Simulation summary

* orthorhombic Al3BaMg (F222, orthorhombic): DFT (PBEsol) atomic volume 24.4 Å^3/atom
* tetragonal CaGe3Mg4 (P4/mmm, tetragonal): DFT (r2SCAN) atomic volume 21.8 Å^3/atom
* SnPbSSe (Cm): r2SCAN+rVV10+SOC atomic volume 26.7 Å^3/atom
* Cd2Zn2S3Te (P3m1): DFT (PBEsol) atomic volume 23.9 Å^3/atom
* rhombohedral AlAs7Ga6 (R3m, rhombohedral): PET-MAD-S 1.6 (machine-learned potential) atomic volume 22.8 Å^3/atom
* cubic IrTa3 (Pm-3n, cubic): hybrid DFT (HSE06) atomic volume 16.9 Å^3/atom
* monoclinic As2BiCd2SbSn2 (C2, monoclinic): DFT (LDA) atomic volume 30.6 Å^3/atom
* monoclinic lutetium pyrosilicate (P2_1/c, monoclinic): SevenNet-0 (machine-learned potential) atomic volume 12.6 Å^3/atom; vs experiment: Lu2Si2O7 (C2/m): volume = 12.51 Å³/atom (293 K, diffraction)
* rhombohedral AuClRb2 (R-3m, rhombohedral): GAM atomic volume 41.3 Å^3/atom
* rhombohedral C2Hf2Ti (R-3m, rhombohedral): r2SCAN-L atomic volume 13.9 Å^3/atom
* Sr2PtH4 (I4/mmm), +2% biaxial strain in the (001) plane: LDA+SOC atomic volume 13.8 Å^3/atom
* tetragonal Ir4Pt (I4/m, tetragonal): AM05 atomic volume 14.1 Å^3/atom
* monoclinic AgNb3O8 (C2/c, monoclinic): DFT (r2SCAN) atomic volume 12.6 Å^3/atom; vs experiment: AgNb3O8 (Ibam): volume = 11.16 Å³/atom (diffraction)
* tetragonal InLu2OSc (P4/mmm, tetragonal): DFT (PBEsol) atomic volume 18.6 Å^3/atom
* rhombohedral Ba2O6RuSr (R-3, rhombohedral): MACE-MPA-0 (machine-learned potential) (remark: not the ground state) atomic volume 16.1 Å^3/atom
* tetragonal Al2B3N5 (I-4m2, tetragonal), biaxially strained by -1% in the (100) plane: DFT (PBEsol) atomic volume 7.4 Å^3/atom
* Hf2Mo (P-3m1): SevenNet-l3i5 (machine-learned potential) atomic volume 19.7 Å^3/atom
* rhombohedral Bi2HfO6Sr (R3, rhombohedral), at 6 GPa: hybrid DFT (HSE06) atomic volume 14.7 Å^3/atom
* cubic HfIrMgZn (F-43m, cubic): optB88-vdW atomic volume 16.7 Å^3/atom
* tetragonal ordered K0.5Rb0.5HF2 (I422, tetragonal), at 4 GPa: PET-MAD-S 1.6 (machine-learned potential) atomic volume 13.0 Å^3/atom
* tetragonal AuPt2Zn3 (P4/mmm, tetragonal), at 3 GPa: AM05 atomic volume 14.2 Å^3/atom
* tetragonal CoNi2Sc3 (P4/mmm, tetragonal): hybrid DFT (HSE06) (remark: doubtful) atomic volume 16.2 Å^3/atom
* Pt3Ge2 (P-3m1): hybrid DFT (HSE06) atomic volume 16.9 Å^3/atom; vs experiment: Pt3Ge2 (Pnma): volume = 15.83 Å³/atom (diffraction)
* ScTiP2 (R-3m), at 20 GPa: DFT (PBEsol) atomic volume 14.4 Å^3/atom